When In3Ga3P2Sb4 in P2 is calculated with PBE, the lattice constant a is 6.200 Å, the lattice constant b is 6.279 Å and the lattice constant c is 9.709 Å.

When B substituting for C in Ti2HfCN2 in I4/mmm (1 in 5) is calculated with r2SCAN, the lattice constant a is 3.133 Å, the lattice constant c is 13.02 Å, the mean distance from the doped site to its 6 nearest neighbours is 2.224 Å and the change in volume per atom is 0.764 %.

We ran r2SCAN on P_N in Ti2CN in R-3m (25% P) and found that its lattice constant a is 3.101 Å, its lattice constant c is 15.23 Å, its mean distance from the doped site to its 6 nearest neighbours is 2.303 Å and its change in volume per atom is 7.401 %.

We ran PBE+D3(BJ) on SnSiS4 in P-4m2 and found that its lattice constant a is 3.531 Å and its lattice constant c is 10.97 Å.

When PdNiGe2 in Pmn21 is calculated with PBEsol, the lattice constant a is 3.487 Å, the lattice constant b is 5.575 Å, the lattice constant c is 5.989 Å, the density is 8.852 g/cm³, the mean distance to the nearest neighbour is 2.406 Å and the shortest distance between two atoms is 2.399 Å.

When In_Ti (site 2 of 2) in Ti2Si3C5 in R3m (25% In) is calculated with PBEsol, the lattice constant a is 3.173 Å, the lattice constant c is 39.93 Å, the mean distance from the doped site to its 4 nearest neighbours is 2.176 Å and the change in volume per atom is 2.312 %.

When Pb2ZrTiO6 in I4mm is calculated with PBE, the lattice constant a is 5.701 Å and the lattice constant c is 8.660 Å.

When S_As (site 3 of 3) in InGaPAs in P1 (1 in 6) is calculated with PBEsol, the lattice constant a is 4.099 Å, the lattice constant b is 6.700 Å, the lattice constant c is 10.67 Å, the mean distance from the doped site to its 4 nearest neighbours is 2.560 Å and the change in volume per atom is -0.194 %.

We ran PBE on TaNbCo4 in F-43m and found that its lattice constant a is 6.719 Å.

We ran PBEsol on IrPd2NiSi2 in P3m1 and found that its lattice constant a is 3.974 Å, its lattice constant c is 6.032 Å, its density is 10.47 g/cm³, its mean distance to the nearest neighbour is 2.391 Å and its shortest distance between two atoms is 2.321 Å.

We ran PBEsol on Hf_Zr (site 1 of 2) in Zr3WRu2Si3 in Amm2 (16.7% Hf) and found that its lattice constant a is 3.490 Å, its lattice constant b is 11.78 Å, its lattice constant c is 6.901 Å, its mean distance from the doped site to its 11 nearest neighbours is 2.854 Å and its change in volume per atom is -0.384 %.

In the lab, LiMgAs (F-43m) shows a = 6.176 Å (cubic MgAgAs type (C1b, half-Heusler), 300 K, neutron powder diffraction). When LiMgAs in F-43m is calculated with PBEsol, the lattice constant a is 6.153 Å, the density is 3.027 g/cm³, the mean distance to the nearest neighbour is 2.664 Å and the mean distance from As to its 8 nearest neighbours is 2.664 Å.

When Sb_S in HfSSe in P-3m1 (1 in 8) is calculated with r²SCAN+D3(BJ), the lattice constant a is 3.685 Å, the lattice constant c is 12.31 Å, the mean distance from the doped site to its 3 nearest neighbours is 2.891 Å and the change in volume per atom is 2.037 %.

When Mg2Cd4ZnHgTe8 in Imm2 is calculated with PBE, the lattice constant a is 9.249 Å, the lattice constant b is 9.255 Å and the lattice constant c is 13.07 Å.

When Ti3WAl8 in Amm2 is calculated with r2SCAN, the lattice constant a is 7.903 Å, the lattice constant b is 3.892 Å and the lattice constant c is 12.07 Å.

Experimentally, InN (P63mc) has a = 3.545, c = 5.703 Å (wurtzite, 298 K). When wurtzite InN is calculated with PBEsol, the lattice constant a is 3.537 Å and the lattice constant c is 5.714 Å.

We ran r2SCAN on GaAl2Sb2As in Cm and found that its lattice constant a is 7.349 Å, its lattice constant b is 12.75 Å and its lattice constant c is 4.250 Å.

When Na2HCl in C2/m (under +0.5% of biaxial strain in the (10-10) plane ({211} on the underlying cubic axes)) is calculated with PBE, the lattice constant a is 6.510 Å, the lattice constant b is 3.794 Å and the lattice constant c is 6.563 Å.

We ran PBEsol on Ti_In in ScInN2 in P3m1 (11.1% Ti) and found that its lattice constant a is 3.541 Å, its lattice constant c is 5.362 Å, its mean distance from the doped site to its 4 nearest neighbours is 1.936 Å and its change in volume per atom is -1.211 %.

As measured, Sb2S3 (Pnma) has a density of 4.6 g/cm³ (293 K). When Sb2S3 in C2/m is calculated with PBE+D3(BJ), the lattice constant a is 14.04 Å, the lattice constant b is 3.799 Å, the lattice constant c is 9.008 Å, the density is 4.718 g/cm³, the mean distance to the nearest neighbour is 2.513 Å and the β of the conventional cell is 95.64 °.

In the lab, BaSnO3 (Pm-3m) shows a = 4.116 Å (cubic) and a density of 7.232 g/cm³ (perovskite type, X-ray cell volume). We ran PBE on cubic BaSnO3 and found that its lattice constant a is 4.172 Å, its density is 6.954 g/cm³, its mean distance to the nearest neighbour is 2.259 Å and its mean distance from Ba to its 12 nearest neighbours is 2.950 Å.

When C_B (3-fold site) in Ru2B3 in P63/mmc (16.7% C) is calculated with r2SCAN, the lattice constant a is 2.828 Å, the lattice constant c is 13.63 Å, the mean distance from the doped site to its 3 nearest neighbours is 1.638 Å and the change in volume per atom is 0.788 %.

When Ru_Ni in NiSi2 in Fm-3m (1 in 8) is calculated with PBE, the lattice constant a is 5.469 Å, the mean distance from the doped site to its 8 nearest neighbours is 2.403 Å and the change in volume per atom is 1.398 %.

When N_C in B1 TaC (1 in 16) is calculated with PBEsol, the lattice constant a is 4.436 Å, the mean distance from the doped site to its 6 nearest neighbours is 2.276 Å and the change in volume per atom is -0.187 %.

We ran r2SCAN on Sc2InAl3N6 in Cm and found that its lattice constant a is 10.11 Å, its lattice constant b is 3.047 Å and its lattice constant c is 8.763 Å.

We ran PBE on As substituting for P in zircon-type ScPO4 in I41/amd (1 in 6) and found that its lattice constant a is 6.701 Å, its lattice constant c is 5.890 Å, its mean distance from the doped site to its 4 nearest neighbours is 1.703 Å and its change in volume per atom is 1.978 %.

When In substituting for Si (site 2 of 2) in SiGe in P63mc (1 in 16) is calculated with r2SCAN, the lattice constant a is 3.937 Å, the lattice constant c is 12.96 Å, the mean distance from the doped site to its 4 nearest neighbours is 2.534 Å and the change in volume per atom is 1.879 %.

We ran PBE on In_Zn in ZnS in P3m1 (1 in 18) and found that its lattice constant a is 3.878 Å, its lattice constant c is 6.370 Å, its mean distance from the doped site to its 4 nearest neighbours is 2.624 Å and its change in volume per atom is 2.682 %.

We ran PBE on Al_Zr (4-fold site) in spinel Zr3N4 (4.17% Al) and found that its lattice constant a is 9.132 Å, its mean distance from the doped site to its 4 nearest neighbours is 2.013 Å and its change in volume per atom is -0.917 %.

When In_Ge in ZrGeO4 in P4/nbm (1 in 4) is calculated with r2SCAN, the lattice constant a is 5.157 Å, the lattice constant c is 4.861 Å, the mean distance from the doped site to its 4 nearest neighbours is 2.048 Å and the change in volume per atom is 4.239 %.

When Ag_Rh in RhCo3Si4 in R3 (under +1.6% of biaxial strain in the (0001) plane ({111} on the underlying cubic axes), 1 in 4) is calculated with PBE, the lattice constant a is 6.471 Å, the lattice constant c is 7.838 Å, the mean distance from the doped site to its 13 nearest neighbours is 2.659 Å and the change in volume per atom is 0.912 %.

We ran rev-vdW-DF2 on Zr2SSe3 in P3m1 and found that its lattice constant a is 3.745 Å and its lattice constant c is 12.11 Å.